[rev-vdW-DF2] PbGeO2 (P4/nmm): ρ = 7.346 g/cm^3, average nearest-neighbor distance = 2.178 Å, lattice constant a = 3.804 Å, unit-cell parameter c = 9.744 Å, mean Pb-site bond distance (CN = 4) = 2.295 Å
[GGA-PBEsol] C3Ti2Zr (I4/mmm): ρ = 5.634 g/cm^3, average nearest-neighbor distance = 2.137 Å, lattice constant a = 3.148 Å, unit-cell parameter c = 13.26 Å, mean Ti-site bond distance (CN = 6) = 2.209 Å
[r²SCAN] HgO6Pt3 (Cmmm): ρ = 12.16 g/cm^3, average nearest-neighbor distance = 2.043 Å, lattice constant a = 7.304 Å, unit-cell edge length b = 10.38 Å, unit-cell parameter c = 3.174 Å, mean Hg-site bond distance (CN = 8) = 2.465 Å; vs lab value: HgO6Pt3 (phase not stated): density 12.33 g/cm³ (pycnometry)
[r²SCAN] body-centered cubic molybdenum: ρ = 10.15 g/cm^3, average nearest-neighbor distance = 2.732 Å, lattice constant a = 3.155 Å, mean Mo-site bond distance (CN = 8) = 2.732 Å; vs lab value: density 10.2 g/cm³ (bc cubic, 293 K), a = 3.147 Å (bcc, high-purity compact metal)
[rev-vdW-DF2] MgO4Sn3 (Cm): ρ = 5.803 g/cm^3, average nearest-neighbor distance = 2.096 Å, lattice constant a = 5.040 Å, unit-cell edge length b = 4.459 Å, conventional unit-cell parameter β = 100.8 degrees, mean Mg-site bond distance (CN = 4) = 2.146 Å
[GGA-PBEsol] lithium aluminum telluride (I-42d): ρ = 4.074 g/cm^3, average nearest-neighbor distance = 2.650 Å, lattice constant a = 6.334 Å, unit-cell parameter c = 11.75 Å, mean Al-site bond distance (CN = 4) = 2.621 Å; vs lab value: a = 6.351, c = 11.691 Å
[GGA-PBE] wurtzite boron nitride: ρ = 3.450 g/cm^3, average nearest-neighbor distance = 1.568 Å, lattice constant a = 2.555 Å, unit-cell parameter c = 4.225 Å, mean B-site bond distance (CN = 4) = 1.571 Å; vs lab value: density 3.49 g/cm³ (wurtzite, calculated from X-ray data), a = 2.55 Å (wurtzite, 300 K)
[PBE+D3(BJ)] MoSSe (P6_3mc): ρ = 6.234 g/cm^3, average nearest-neighbor distance = 2.443 Å, lattice constant a = 3.210 Å, unit-cell parameter c = 12.35 Å, mean Mo-site bond distance (CN = 6) = 2.463 Å
[GGA-PBEsol] BGaN4Sc2 (P3m1): ρ = 4.058 g/cm^3, average nearest-neighbor distance = 1.835 Å, lattice constant a = 3.252 Å, unit-cell parameter c = 10.12 Å, mean Sc-site bond distance (CN = 4) = 2.035 Å
[GGA-PBEsol] B1 lithium chloride, uniaxially strained by -1.6% along [001]: ρ = 2.190 g/cm^3, average nearest-neighbor distance = 2.490 Å, shortest Cl–neighbor distance in the first coordination shell = 2.490 Å, longest Cl–X distance (X = first-shell neighbor) = 2.541 Å, average lateral strain = 0.407 %; vs lab value: unstrained LiCl (rock-salt, Fm-3m): density 2.07 g/cm³
[GGA-PBEsol] CuLaOTe (P4/nmm): ρ = 7.324 g/cm^3, average nearest-neighbor distance = 2.501 Å, lattice constant a = 4.134 Å, unit-cell parameter c = 9.182 Å, mean La-site bond distance (CN = 4) = 2.380 Å; vs lab value: a = 4.181, c = 9.342 Å (Rietveld refinement of powder diffraction)
[GGA-PBE] AlSnTi4W2 (R-3m): ρ = 8.796 g/cm^3, average nearest-neighbor distance = 2.738 Å, lattice constant a = 4.545 Å, unit-cell parameter c = 22.31 Å, mean W-site bond distance (CN = 14) = 2.970 Å
[GGA-PBE] Ruddlesden-Popper Ba2O4Zr (I4/mmm): ρ = 5.861 g/cm^3, average nearest-neighbor distance = 2.280 Å, lattice constant a = 4.229 Å, unit-cell parameter c = 13.62 Å, average O-site bond length (first coordination sphere) = 2.120 Å; vs lab value: a = 4.205, c = 13.587 Å (diffraction)
[GGA-PBE] C15 MgZn2 (Fd-3m), started as Fd-3m: ρ = 5.135 g/cm^3, average nearest-neighbor distance = 2.758 Å, lattice constant a = 7.375 Å, min. NN distance for Zn = 2.607 Å; vs lab value: MgZn2 (η', distorted Ni2In (B8_2) type, P21/m): density 4.34 g/cm³ (density from lattice constants, precipitate in Al-Zn-Mg alloy, electron diffraction)
[GGA-PBEsol] potassium trisulfide (Pnma): ρ = 2.197 g/cm^3, average nearest-neighbor distance = 2.503 Å, lattice constant a = 13.48 Å, unit-cell edge length b = 9.088 Å, unit-cell parameter c = 4.304 Å, average S-site bond length (first coordination sphere) = 2.104 Å; vs lab value: K2S3 (Cmc21): density 2.146 g/cm³ (X-ray density)
[GGA-PBEsol] AlAsPTl (P3m1): ρ = 5.637 g/cm^3, average nearest-neighbor distance = 2.450 Å, lattice constant a = 4.119 Å, unit-cell parameter c = 6.760 Å, mean Tl-site bond distance (CN = 4) = 2.591 Å
[rev-vdW-DF2] tin(II) iodide (Pnma): ρ = 5.203 g/cm^3, average nearest-neighbor distance = 3.047 Å, lattice constant a = 10.50 Å, unit-cell edge length b = 4.489 Å, unit-cell parameter c = 10.09 Å, average I-site bond length (first coordination sphere) = 3.170 Å; vs lab value: SnI2 (monoclinic, C2/m): density 5285 kg/m³, or 5.285 g/cm³ (298 K)
[GGA-PBE] AlO6ScY2 (Fm-3m): ρ = 5.003 g/cm^3, average nearest-neighbor distance = 2.042 Å, lattice constant a = 7.714 Å, mean Sc-site bond distance (CN = 6) = 2.006 Å
[GGA-PBEsol] Cu3S3Sb (R3c): ρ = 5.398 g/cm^3, average nearest-neighbor distance = 2.265 Å, lattice constant a = 10.41 Å, unit-cell parameter c = 8.038 Å, mean Cu-site bond distance (CN = 3) = 2.241 Å; vs lab value: Cu3S3Sb (skinnerite, monoclinic, P21/c): density 5.07 g/cm³ (single crystal)
[GGA-PBEsol] O6SnSrZr2 (Pmm2): ρ = 5.654 g/cm^3, average nearest-neighbor distance = 2.126 Å, lattice constant a = 4.074 Å, unit-cell edge length b = 8.237 Å, unit-cell parameter c = 4.243 Å, mean Sn-site bond distance (CN = 4) = 2.342 Å
[GGA-PBE] Hf (P6/mmm): ρ = 13.34 g/cm^3, average nearest-neighbor distance = 2.951 Å, lattice constant a = 4.983 Å, unit-cell parameter c = 3.101 Å, min. NN distance for Hf = 2.877 Å; vs lab value: Hf (P63/mmc): density 13.28 g/cm³ (298 K, from structural data)
[GGA-PBE] Al2O3 (Fdd2): ρ = 3.934 g/cm^3, average nearest-neighbor distance = 1.823 Å, lattice constant a = 9.097 Å, unit-cell edge length b = 13.72 Å, unit-cell parameter c = 2.757 Å, mean Al-site bond distance (CN = 4) = 1.917 Å; vs lab value: Al2O3 (phase not stated): density 3.99 g/cm³ (theoretical density)
[GGA-PBEsol] BiTe4V (C2/m): ρ = 7.571 g/cm^3, average nearest-neighbor distance = 2.896 Å, lattice constant a = 6.730 Å, unit-cell edge length b = 3.855 Å, unit-cell parameter c = 13.23 Å, conventional unit-cell parameter β = 100.0 degrees
[GGA-PBEsol] GeSSe (Pc): ρ = 4.052 g/cm^3, average nearest-neighbor distance = 2.285 Å, lattice constant a = 6.160 Å, unit-cell edge length b = 8.042 Å, unit-cell parameter c = 6.143 Å, conventional unit-cell parameter β = 98.33 degrees; vs lab value: GeSSe (α): density 4 g/cm³